1. trigonal ordered MoS1.5Te0.5 (No. 156), neutral Cu interstitial defect (Cu_i), supercell size: 24 atoms, reference: pure elements: vdW-DF (remark: doubtful: it includes the strain energy of another functional's geometry) formation energy 2.19 eV
2. tetragonal Th2Ga (No. 140), Si atom occupying a Ga lattice site (Si_Ga), 1 out of 8: DFT-PBEsol electronic DOS in a window of about ±0.4 eV centered on the Fermi energy 1.031 states/eV per atom
3. hexagonal BeZrB (No. 187), (11-20) facet, 6.8 Å thick layer: DFT (LDA) E_vac − E_F 3.86 eV
4. vacancy-ordered double perovskite cesium hafnium chloride: DFT-PBEsol average volume per atom 30.6 Å³ per atom
5. molybdenum(VI) oxide-II (No. 11), F atom occupying an O lattice site (F_O) (site 2 of 3), 1 out of 24: DFT (r2SCAN) (remark: doubtful: the moment doesn't fit the electron count, so bands are partly filled on this k-mesh) calculated largest spacing between adjacent energy levels near the Fermi level 0.289 eV, calculated energy of the lowest unoccupied state relative to the highest occupied state 0.000 eV; vs expt.: undoped MoO3 (orthorhombic alpha-MoO3, Pnma): band gap = 3.2 eV
6. SrLa (P-6m2), (11-20) surface, 9.6 Å film: DFT-PBEsol average nearest-neighbor distance ⟨d_NN⟩ 3.592 Å, film thickness (nucleus to nucleus) 8.509 Å, minimum interatomic distance 3.324 Å
7. NaCl-type indium monotelluride, (001) facet, 9.2 Å thick layer: PET-OMAD-S (machine-learned potential) surface formation energy 0.23 J m⁻²
8. ScGe2SbS5 (P3m1), sheet, 2 layers: optB88-vdW (remark: doubtful) E_vac − E_F 6.51 eV
9. hexagonal Ca4Sb2Se (No. 187), (11-20) facet, 5.0 Å thick layer: hybrid DFT (HSE06) electron affinity (EA) 2.16 eV
10. orthorhombic Ga3Al3P5As (No. 25), S atom occupying a P lattice site (S_P) (site 1 of 3), 1 out of 10: DFT-PBE lattice parameter a 3.920 Å, b 11.94 Å, lattice constant c 5.491 Å, ⟨d⟩ from the doped site to its 4 NNs 2.467 Å, relative change in mean atomic volume 0.599 %
11. fcc rhodium metal, (001) facet, 3.8 Å thick layer: DFT-PBEsol surface formation energy 2.77 J m⁻²
12. rhombohedral PtAu (No. 166), (10-10) facet, 6.5 Å thick layer: DFT-PBEsol E_vac − E_F 5.63 eV